Crystal	Space group	System	Theory	Remark	Result	experiment
monoclinic Sc₂InGaN₄	Pm	constrained to the Sc₂InAlN₄ lattice	SevenNet-l3i5 (machine-learned potential)	-	lowest zone-center optical phonon frequency (negative if imaginary) 99.57 cm⁻¹	-
monoclinic SrAsPN₄	Cc	-	EV93	-	directional harmonic mean hole mass ⟨1/m_h*⟩⁻¹ 2.394 m_e	-
rhombohedral Ba₂Li₃Ge	R3̄m	-	HSE06	doubtful: it relaxed to a cell whose proportions differ from the given one's by over 8%	cell volume per atom 30 Å³ per atom	-
HfZrO4	I41/a	-	TM	-	E_form -3.6 eV per atom	-
rhombohedral BaCuGa₂	R3̄m	-	PBEsol	-	calculated VBM–CBM gap 0.0 eV	-
triclinic Ir₂SnGeTe₈	P1̄	-	LDA	-	electronic density of states near the Fermi level (within about 0.4 eV) 0.439 states/eV per atom	-
tetragonal MgZrRuCu	P4mm	-	PBEsol	without LO-TO splitting	maximum zone-center phonon frequency (no LO-TO splitting) 316 cm⁻¹	-
wurtz-stannite MgCu₂SiS₄	-	under biaxial strain of +1.5% in the (001) plane, other dimensions fixed	r²SCAN0	-	calculated E_g^dir 3.943 eV	unstrained MgCu2SiS4 (orthorhombic, Pmn21): band gap 3.2 eV
rhombohedral ZnInPS	R3m	-	LDA	-	cell volume per atom 22 Å³ per atom	-
10H-zinc monosulfide	-	-1.6% biaxial strain parallel to (0001)	HSEsol	-	calculated E_g^dir 3.280 eV	unstrained ZnS (sphalerite, F-43m): band gap 3.6 eV (at Γ)
orthorhombic In₃AlAs₃Sb	Pmm2	-	HSE06	-	E_form -0.4 eV per atom	-
fcc aluminium	-	-	TM	-	electronic density of states near the Fermi level (within about 0.2 eV) 0.376 states/eV per atom; avg. Fermi velocity v_F 14.57 10⁵ m/s; polarization-averaged intraband plasma energy 12.20 eV; ⟨ρλ⟩ (orientational average) 5.129 10⁻¹⁶ Ω m²	plasma energy 15.3 eV (Drude fit to optical data), product of resistivity and mean free path 7.6 10⁻¹⁶ Ω m² (single crystal, by Fuchs' model, residual resistivity against thickness)
monoclinic Ba₂CaO₃	C2/c	-	PBEsol	-	static dielectric constant κ 24	-
monoclinic Os₂O₅	C2/m	-	MACE-MPA-0 (machine-learned potential)	without LO-TO splitting	maximum zone-center phonon frequency (no LO-TO splitting) 847 cm⁻¹	-
Cu2MnSiSe4	I-42m	+1.6% biaxial strain in the (001) plane	PBEsol	without LO-TO splitting	maximum zone-center phonon frequency (no LO-TO splitting) 383 cm⁻¹	-
rhombohedral ordered Sn₀.₄Si₀.₆	R3m	-	r²SCAN+SOC	-	electronic density of states near the Fermi level (within about 0.2 eV) 0.017 states/eV per atom	-
CrB-type scandium monosilicide	-	-3% strain along [010], no Poisson relaxation	r²SCAN	-	calculated VBM–CBM gap 0.0 eV	unstrained ScSi (Cmcm): band gap 0 eV (metallic, no gap)
Nb4Ru3Mo2	P-3m1	-	MACE-MPA-0 (machine-learned potential)	-	E_form -0.1 eV per atom	-
orthorhombic TiGe	Immm	-	HSE06	-	cell volume per atom 18 Å³ per atom	-
BeHgS2	R3m	-	r²SCAN	-	cell volume per atom 20 Å³ per atom	-
cubic TiFe₄Pd	F4̄3m	constrained to the ZrFe₄Pd lattice	PBEsol	doubtful	net spin moment 1.3 μ_B/atom	-
TiSnSe2Te2	C2/m	-	optB88-vdW	-	E_form -0.6 eV per atom	-
rhombohedral Y₄AuZn₂Al	R3̄m	-	WC	-	electronic density of states near the Fermi level (within about 0.2 eV) 0.744 states/eV per atom	-
In2PN	P3m1	-	HSE06	doubtful: it includes the strain energy of another functional's geometry	E_form 0.0 eV per atom	-
tetragonal YRu₂GeSi	I4mm	-	HSE06	-	calculated VBM–CBM gap 0.0 eV	-
tetragonal Ti₅Mo₄Al	P4/mmm	-	PBEsol	without LO-TO splitting	maximum zone-center phonon frequency (no LO-TO splitting) 318 cm⁻¹	-
hexagonal LaCd₂	P6/mmm	-	LDA+SOC	-	electronic density of states near the Fermi level (within about 0.2 eV) 0.680 states/eV per atom; avg. Fermi velocity v_F 5.010 10⁵ m/s	-
YVS4	P-1	at 3 GPa	r²SCAN+D3(BJ)	-	calculated E_g^dir 1.518 eV	-
spinel MgV2O4	Fd-3m	+1.6% uniaxial strain along [001], other dimensions held	PBEsol	not the ground state	lowest zone-center optical phonon frequency (negative if imaginary) -78.57 cm⁻¹	-
hexagonal LiSr₂CuAs₂	P6̄m2	-	TPSSh	-	calculated VBM–CBM gap 1.1 eV	-
chalcopyrite silver gallium disulfide	I4̄2d	-	LDA	-	lowest zone-center optical phonon frequency (negative if imaginary) 36.11 cm⁻¹	-
trigonal Sr₃Fe₂PbO₉	P3̄m1	-	r²SCAN+rVV10	-	E_form -2.2 eV per atom	-